First-principles data

formula & space group & system & theory & volume [Å³/atom] & measured \\
\hline
Pt5PdGe2Si & Amm2 & - & OFR2 & 15 & - \\
Sb$_4$Ta & C2/c & - & DFT-PBEsol & 27 & - \\
C$_5$Ta$_2$Ti$_2$W & P3m1 & - & DFT-r2SCAN & 11 & - \\
As$_7$Ga$_6$In & R3m & - & DFT-PBEsol & 23 & - \\
AlInSb$_2$ & R3m & +1.6% uniaxial strain along [11-20] & PET-OMAD-S (machine-learned potential) & 32 & - \\
BeHg$_4$SeTe$_4$ & R3m & - & r²SCAN+D3(BJ)-ATM & 31 & - \\
beta-beryllium monoxide & - & - & Tersoff (force field) & 8 & volume 6.97 Å³/atom (diffraction) \\
BaSn$_2$Te$_4$Tl$_2$ & C2/m & -1.5% uniaxial strain along [010] & MACE-MPA-0 (machine-learned potential) & 38 & - \\
TiAl3-type InPd$_3$ & - & -1% biaxial strain in the (110) plane & PET-OMAD-S (machine-learned potential) & 16 & - \\
CsCl-type RhIn & Pm-3m & -1.6% biaxial strain in the (110) plane & PET-OMat-S (machine-learned potential) & 17 & unstrained RhIn (Pm-3m): volume 16.32 Å³/atom (diffraction) \\
In$_2$Pt & Fm$\bar{3}$m & +0.75% uniaxial strain along [110] & r²SCAN+SOC & 22 & unstrained In2Pt (Fm-3m): volume 21.37 Å³/atom (diffraction) \\
orthorhombic ordered CdS$_{0.25}$Se$_{0.25}$Te$_{0.5}$ & Amm2 & - & PET-OMAD-S (machine-learned potential) & 30 & - \\